SevenNet-l3i5+D3(BJ) (machine-learned potential) run on AgSCO3F3 (space group #148) finished: cell volume per atom = 14.7 Å³ per atom [experiment: volume = 14.78 Å³/atom (100 K, diffraction)]
GGA-PBEsol run on CoNi2Se4 (space group #12) finished: cell volume per atom = 15.6 Å³ per atom
HSE run on Cu2InAlS4 (space group #42) finished: cell volume per atom = 19.9 Å³ per atom
r²SCAN run on LaScV2O8 (space group #119) finished: cell volume per atom = 13.5 Å³ per atom
HSE run on MgO2 (space group Pa-3) finished: cell volume per atom = 9.4 Å³ per atom
r²SCAN run on K2PbSnGeSe4 (space group #8) finished: cell volume per atom = 29.7 Å³ per atom
HSE run on Cd3Hg2S4Se (space group #119) finished: cell volume per atom = 26.3 Å³ per atom
GGA-PBEsol run on ZnCuO2 (space group #123) finished: cell volume per atom = 9.4 Å³ per atom
r²SCAN-L run on Y4BS3 (space group #65) finished: cell volume per atom = 20.7 Å³ per atom
r²SCAN run on BaSrIn4P4 (space group #10) finished: cell volume per atom = 27.3 Å³ per atom
HSE run on SrIn2I4 (space group C2/m) finished: cell volume per atom = 46.3 Å³ per atom
PET-MAD-S 1.6 (machine-learned potential) run on Y2Ag2MgGa2 (space group #12) finished: cell volume per atom = 21.2 Å³ per atom
r²SCAN+SOC run on SrAuCuGe2 (space group I-4m2) finished: cell volume per atom = 19.9 Å³ per atom
r²SCAN run on SrNiCu2Ga4 (space group #166) finished: cell volume per atom = 17.1 Å³ per atom
r²SCAN+D3(BJ)-ATM run on YAlO3 (space group Pmc21) finished: cell volume per atom = 10.8 Å³ per atom [experiment: YAlO3 (P63/mmc): volume = 12.34 Å³/atom (diffraction)]
GGA-PBEsol run on Zr3Pt3ZnGa2 (space group Amm2) finished: cell volume per atom = 17.2 Å³ per atom
GGA-PBEsol run on Na2LaSbTe2S2 (space group P2/m) finished: cell volume per atom = 28.5 Å³ per atom
GGA-PBEsol run on FeAg6Cu2 (space group #69) finished: cell volume per atom = 15.0 Å³ per atom
rVV10 run on VHf2Se4S2 (space group #12) finished: cell volume per atom = 23.2 Å³ per atom
r²SCAN+rVV10 run on ZrTi2Te6 (space group #162) finished: cell volume per atom = 28.7 Å³ per atom
PET-OMat-S (machine-learned potential) run on BaSc2As2 (space group #139) finished: cell volume per atom = 27.3 Å³ per atom
GGA-PBEsol run on Fe2Pt2PdMn3 (space group #12) finished: cell volume per atom = 13.3 Å³ per atom
GGA-PBEsol run on Ga2Al2S2TeSe3 (space group #1) finished: cell volume per atom = 24.8 Å³ per atom
GGA-PBEsol run on Pd5SnAs2 (space group Immm) finished: cell volume per atom = 16.6 Å³ per atom